monoclinic Na2Te5 (space group C2/m) | HSE06 | theoretical minimum direct band gap: 0.661 eV
orthorhombic HfGeO4 (hafnium germanate) (space group Cmmm), ε_biax = +3% in the (001) plane | GW (G0W0 from r2SCAN) | theoretical minimum direct band gap: 3.564 eV
NbCoSi (space group F-43m), +1.5% uniaxial strain along [111] | HSE06 | theoretical minimum direct band gap: 1.832 eV
orthorhombic Ag3PS4 (silver thiophosphate) (space group Pmn2_1) | HISS | theoretical minimum direct band gap: 2.827 eV; vs experiment: band gap 2.43 eV (powder, diffuse reflectance)
BeInAlTeSe3 (space group P1), at 6 GPa | WC | theoretical minimum direct band gap: 1.423 eV
cubic BiCl6Cs2Li (space group Fm-3m) | HSE06 | theoretical minimum direct band gap: 4.886 eV
rhombohedral ordered Mg0.5Zn0.5Se (space group R-3m), -3.6% equibiaxial strain in (10-10), other strain components zero | PBEsol | theoretical minimum direct band gap: 0.633 eV
monoclinic KLiS2Sn (space group C2/m) | optB88-vdW | theoretical minimum direct band gap: 1.595 eV
trigonal ordered CdSe0.5Te0.5 (space group P3m1) | LDA (remark: doubtful: the gap is so narrow that the bands may be crossed or inverted) | theoretical minimum direct band gap: 0.075 eV
SrTiO3 (space group P21/m) | HSE06 | theoretical minimum direct band gap: 5.891 eV; vs experiment: SrTiO3 (cubic perovskite, Pm-3m): smallest direct gap 3.75 eV (Γ-Γ)
α-strontium uranate | B1WC | theoretical minimum direct band gap: 3.789 eV
Sr4ZrPb3O12 (space group P-1), -1.6% biaxial strain in the (010) plane | HSE06 | theoretical minimum direct band gap: 2.422 eV
orthorhombic ordered Sc0.75In0.25N (space group Pmmn) | TASK | theoretical minimum direct band gap: 1.494 eV
cubic Au3Se4V (space group P-43m), +1.5% equibiaxial strain in (110), other strain components zero | r2SCAN | theoretical minimum direct band gap: 0.821 eV
rhombohedral ordered Mg0.5Cd0.5S (space group R3m) | PBEsol+D3(BJ) | theoretical minimum direct band gap: 2.045 eV
rhombohedral ordered Mg0.25Hg0.25Zn0.5S (space group R3m) | DD-RSH-CAM | theoretical minimum direct band gap: 2.466 eV
monoclinic S5Sn2 (space group C2/m) | HSE06 | theoretical minimum direct band gap: 1.739 eV
monoclinic ordered Sc0.5In0.25Al0.25N (space group Cm) | PBEsol | theoretical minimum direct band gap: 1.537 eV
trigonal Ca3Sb2 (calcium antimonide) (space group P-3m1) | TM | theoretical minimum direct band gap: 1.056 eV
orthorhombic BeCdSeTe (space group Pmm2), ε_biax = +1.5% in the (100) plane | HISS | theoretical minimum direct band gap: 1.960 eV | strain energy per atom: 4.174 meV per atom | mean in-plane stress σ∥ (positive = tensile): 1.748 GPa
Ga5AlP4As2 (space group P3m1) | HSE06 | theoretical minimum direct band gap: 1.675 eV
rhombohedral ZrS2 (zirconium disulfide) (space group R-3m) | PBE0 | theoretical minimum direct band gap: 3.100 eV
trigonal C6PbSi5 (space group P31m) | HSE06 | theoretical minimum direct band gap: 3.475 eV | hole conductivity effective mass (directional harmonic mean): 0.605 m_e
monoclinic Br4I2InMgTl (space group C2), fixed TlCdInI2Br4 cell | r2SCAN | theoretical minimum direct band gap: 2.643 eV